Calculated properties

PBE run on Ga₂SeS, atomically thin sheet finished: mean NN distance = 2.411 Å, out-of-plane distance between the outermost atoms = 3.396 Å, cell length a = 3.738 Å, cell parameter along the b axis = 9.887 Å, ⟨d⟩ from the Ga site to its 4 NNs = 2.448 Å
PBE run on chromium thallium silicide Cr₄Tl₁₃Si₄ in Imm2 finished: net spin moment = 0.00 μB per atom
HSE06@PBE run on SnGeO₃ in Cm (remark: doubtful: the step to a band edge, which was taken from another method's bands, may not hold here) finished: theoretical energy band gap = 0.35 eV
PBEsol+D3 run on NaLuS₂ (sodium lutetium sulfide) in R3̄m, strained +1.2% in shear between [11̄00] and [112̄0] (remark: without LO-TO splitting) finished: top zone-centre optical mode = 293 1/cm
PBE run on Ga₂Al₂N₃As in P3m1, [112̄0] axis strained uniaxially by -1% finished: mean transverse normal strain = 0.249 %
PBE run on titanium niobium nitride Ti₂NbN₃ in I4/mmm, +2.4% biaxial strain parallel to (001), zero out-of-plane strain finished: density of states within about 0.2 eV of the Fermi energy = 0.462 states/eV per atom
PBEsol run on Cd2SSe in P3m1, +1.5% biaxial strain in the (11-20) plane finished: cell length a = 4.235 Å, length of lattice vector c = 27.86 Å, D_calc = 5.237 g/cm^3, mean NN distance = 2.564 Å, shortest Cd nearest-neighbour distance = 2.535 Å, distance from cadmium to the furthest atom in its first coordination sphere = 2.652 Å
RPBE run on HgMnS2 in Cm, -0.8% biaxial strain in the (001) plane finished: theoretical energy band gap = 0.90 eV
PBE run on TaTiRu2Rh2Co2 in Pmmm finished: density of states within about 0.2 eV of the Fermi energy = 1.046 states/eV per atom
PBE run on ruthenium palladium nickel silicide Ru₂PdNiSi₄ in Pm (remark: doubtful) finished: density of states within about 0.2 eV of the Fermi energy = 0.204 states/eV per atom
HSEsol run on delafossite silver indium oxide finished: theoretical energy band gap = 1.41 eV [experiment: band gap 1.92 eV (α, delafossite)]
PBE run on Ba2ZrPbO6 in P4/mmm finished: G_H = 76.53 GPa, Young's modulus E in the Hill approximation = 190.9 GPa, second-order elastic constant C11 = 243.0 GPa, second-order elastic constant C12 = 68.45 GPa, second-order elastic constant C13 = 67.91 GPa
PBE run on thallium lead oxide Tl₂PbO₃ in Cmcm finished: theoretical energy band gap = 0.00 eV
TPSS run on intermetallic HfZr in P6̄m2, (0001) biaxial strain, ε = -1.5% finished: density of states within about 0.2 eV of the Fermi energy = 0.949 states/eV per atom, avg. Fermi velocity v_F = 3.253 10⁵ m/s
SevenNet-l3i5 (machine-learned potential) run on tantalum vanadium nitride Ta₅VN₆ in P6̄2m finished: second-order elastic constant C44 = 153.5 GPa, isotropic Poisson ratio (VRH) = 0.334, polycrystalline longitudinal sound velocity = 6.110 km s⁻¹, polycrystalline transverse sound velocity = 3.051 km s⁻¹, θ_D from the mean sound velocity = 453.8 K
PET-OMAD-S (machine-learned potential) run on TiS₂ (titanium disulfide), atomically thin sheet (remark: without LO-TO splitting) finished: top zone-centre optical mode = 370 1/cm
PBEsol run on GaAl₃NSb₃ in Cm finished: heat of formation = -0.10 eV/atom
PBEsol run on Ge₃Si₅ in Pmm2 finished: cell length a = 3.911 Å, cell parameter along the b axis = 3.915 Å, length of lattice vector c = 11.03 Å, D_calc = 3.524 g/cm^3, mean NN distance = 2.383 Å, shortest Si nearest-neighbour distance = 2.367 Å
r2SCAN+D3(BJ)-ATM run on SrCaSbI in Pmmm finished: theoretical energy band gap = 0.00 eV
PBEsol run on Ge₃SiO₈ in P2/m, (010) biaxial strain, ε = +1.6% finished: hole conductivity effective mass (directional harmonic mean) = 1.332 m_0, E_strain = 5.356 meV per atom, average in-plane normal stress (+ tensile, − compressive) = 6.002 GPa
MACE-MPA-0 (machine-learned potential) run on aurostibite (gold diantimonide) finished: V/N = 26.0 A^3/atom [experiment: volume 24.60 Å³/atom (diffraction)]
PBEsol run on strontium iron zirconium oxide SrFe₂ZrO₆ in Imm2 finished: net spin moment = 0.59 μB per atom
PBE run on intermetallic Nb₂MoRu₉ in P4/mmm, (110) biaxial strain, ε = -4.5% finished: theoretical energy band gap = 0.00 eV
PBEsol run on intermetallic CuHg₃ in I4/mmm finished: density of states within about 0.2 eV of the Fermi energy = 0.320 states/eV per atom, avg. Fermi velocity v_F = 10.24 10⁵ m/s, structural energy difference relative to the Pm3̄m form = -2.06 meV per atom
PBEsol run on ZnGa₂S₄ (zinc thiogallate) in P1 finished: theoretical energy band gap = 1.61 eV
PBEsol run on iron nickel boride FeNiB in Fmmm, [001] axis strained uniaxially by +3% finished: V/N = 8.6 A^3/atom
PBEsol run on HgC₂Se₂ in Pc (remark: doubtful) finished: CBM effective mass = 0.71 m_0
PBE run on VNBr in P3̄m1, using the TaNBr cell parameters finished: net spin moment = 0.19 μB per atom
r2SCAN run on tin bismuth tantalum oxide Sn₂BiTaO₆ in R3̄, using the Pb₂BiTaO₆ cell parameters finished: theoretical smallest valence-to-conduction band gap at the same k-point = 2.455 eV
PBEsol run on Cd₃Hg₃Se₂Te₄ in P3m1 finished: V/N = 32.3 A^3/atom
rSCAN run on rock-salt yttrium monoselenide in Fm3̄m finished: density of states within about 0.2 eV of the Fermi energy = 0.494 states/eV per atom, avg. Fermi velocity v_F = 8.557 10⁵ m/s
PBE+D3(BJ) run on Mo₃ReS₄Se₄ in P6̄m2, +2% biaxial strain parallel to (0001), zero out-of-plane strain finished: mean NN distance = 2.462 Å, shortest S nearest-neighbour distance = 2.392 Å, distance from sulfur to the furthest atom in its first coordination sphere = 2.426 Å